Calculated properties

Formula  Symmetry  System  Theory  Computed energy gap [eV]  measured
ZrSi3O8  Cmmm  on the lattice of GeSi3O8  B3LYP  5.39  -
AuHO2  -  nanosheet, +1.5% uniaxial strain along a shortest lattice vector  PBE0@PBE  3.63  -
gold(III) oxide  Fdd2  -  vdW-DF-cx  0.97  -
K2SeBr3I3  R3m  -  HSE06@PBE  1.69  -
MgZn3O4  P3m1  -1% biaxial strain in the (0001) plane  HSE06@PBE  2.99  MgZn3O4 (alloy, P63mc): band gap = 3.83 eV (film, optical absorption)
HZO  P-4m2  +1.5% biaxial strain in the (001) plane  PBE0@PBE  6.72  -
VMoS4  -  sheet  DFT-PBEsol  0.00  -
Pt3IrSi4  Cm  -  SCAN  0.00  -
α-quartz silica  -  -  PBE0@PBE  8.29  band gap = 9.0 eV (quartz, approximate)
half-Heusler HfPtGe  -  -  GW (G₀W₀@PBE)  1.42  -
Li2TaNbO6  R-3  -  HSE06@PBE  4.73  -
tantalum pentoxide  Pbam  -  revPBE  2.75  Ta2O5 (phase not stated): band gap = 4.2 eV (300 K)